r2SCAN+U run on NbWO5 (C2/c, No. 15) finished: cell volume per atom = 12.2 Å³ per atom
DFT-r2SCAN run on Rb4Ag4BrF15 (Cm, No. 8) finished: cell volume per atom = 19.0 Å³ per atom
r2SCAN+rVV10 run on iron ditelluride (Pa-3, No. 205) finished: cell volume per atom = 23.6 Å³ per atom [lab value: FeTe2 (Pnnm): volume = 21.44 Å³/atom (diffraction)]
r2SCANh run on Sr2SiS4 (P2_1, No. 4) finished: cell volume per atom = 24.7 Å³ per atom
r2SCAN+rVV10 run on Cu2HgRuSe4 (P21) finished: cell volume per atom = 19.6 Å³ per atom
r2SCAN+rVV10 run on Ge2SiP4 (I-4, No. 82) finished: cell volume per atom = 19.8 Å³ per atom
r2SCAN+rVV10 run on YAu3P2 (P-3m1, No. 164) finished: cell volume per atom = 19.5 Å³ per atom
DFT-r2SCAN run on AgMg2F6 (P4_2/mnm, No. 136) finished: cell volume per atom = 12.0 Å³ per atom
r2SCAN+rVV10 run on La2ZnNiS6 (Pc) finished: cell volume per atom = 21.0 Å³ per atom
r2SCAN+rVV10 run on monoclinic germanium arsenide finished: cell volume per atom = 23.6 Å³ per atom
DFT-r2SCAN run on Ba2LuO3(O2) (Pmmn, No. 59) finished: cell volume per atom = 16.7 Å³ per atom
DFT-r2SCAN run on Ni2Hf3Si2O4 (I4/mmm) finished: cell volume per atom = 12.2 Å³ per atom
DFT-r2SCAN run on IrSi2 (Fm-3m) finished: cell volume per atom = 15.2 Å³ per atom
r2SCAN+U run on Mn2Fe8O5(PO4)5 (C2/c, No. 15) finished: cell volume per atom = 11.3 Å³ per atom
DFT-r2SCAN run on MgPd8Pt71 (P4/m, No. 83) finished: cell volume per atom = 15.2 Å³ per atom
r2SCAN+U run on YCoMnO5 (P-1, No. 2) finished: cell volume per atom = 11.4 Å³ per atom